First-principles data

BaSeCl (space group C2/m, monoclinic)
functional: hybrid DFT (HSE06)
theoretical minimum direct band gap: 2.960 eV
orientationally averaged effective hole mass (harmonic average): 2.343 m_0

Ti2Cu3 (space group I4/mmm, tetragonal)
functional: DFT-PBEsol
lattice parameter a: 3.090 Å
lattice parameter c: 14.03 Å
ρ_calc: 7.101 g/cm^3
mean nearest-neighbour distance: 2.574 Å
minimum first-shell distance around Ti: 2.602 Å
maximum distance from Ti to its first-shell neighbors: 3.090 Å
experiment: a = 3.13, c = 13.95 Å

SrAgTeBr (space group P4/nmm, tetragonal)
functional: TPSS
orientationally averaged effective hole mass (harmonic average): 0.597 m_0

V6NiP (space group Pm-3)
functional: DFT-PBEsol
mean density of states in a window of roughly ±0.4 eV centred on E_F: 1.287 states/eV per atom
spin polarisation in the vicinity of the Fermi level: -0.06 %
maximum local spin moment: 0.156 μB

VPt3 (space group P63/mmc, hexagonal)
functional: DFT (r2SCAN)
Hill-averaged Poisson ratio: 0.355
polycrystalline P-wave velocity: 4.551 km/s
isotropic aggregate V_S: 2.160 km/s
Debye temperature Θ_D from the average sound velocity: 295.2 K

Pb2GeO4 (space group I4/mmm, tetragonal)
functional: DD-RSH-CAM
theoretical E_g: 2.90 eV

Rb2TiWN4 (space group I-4), +2% biaxial strain in the (001) plane
functional: LAK
electron effective mass m*: 0.57 m_0

Mn2ReAl5 (space group Amm2)
functional: hybrid DFT (HSE06)
net magnetic moment μ: 0.83 μB per atom

SiH4 (space group C2/c), at 2 GPa
functional: rev-vdW-DF2
volume: 10.0 Å³/atom

Ta6Pt7 (space group R-3m)
functional: DFT-PBEsol
ΔH_f: -0.46 eV per atom

LuHI2 (space group P63/mmc, hexagonal)
functional: PET-OMat-S+D3(BJ) (machine-learned potential)
remark: without LO-TO splitting
highest optical phonon frequency at Γ: 927 cm-1

NiV2MoO6 (space group R3, rhombohedral)
functional: MACE-MPA-0 (machine-learned potential)
remark: not the ground state; doubtful: it relaxed to a cell whose proportions differ from the given one's by over 8%
Hill shear modulus: 52.22 GPa
isotropic Young's modulus in the Voigt–Reuss–Hill (VRH) scheme: 141.8 GPa
c11: 235.7 GPa
c12: 149.2 GPa
c13: 127.0 GPa
c33: 222.7 GPa

SnSeO (space group P31, trigonal)
functional: MACE-MPA-0+D3(BJ) (machine-learned potential)
volume: 24.6 Å³/atom

Y2SiGe (space group Amm2, orthorhombic)
functional: DFT (r2SCAN)
ΔH_f: -0.95 eV per atom

Li2Ba7Pb2P12O40 (space group P-1)
functional: GW (G0W0@r2SCAN)
theoretical E_g: 6.93 eV

ErP (space group Fm-3m, cubic), under biaxial strain of +1.2% in the (110) plane
functional: DFT-PBEsol
remark: not the ground state
theoretical E_g: 0.00 eV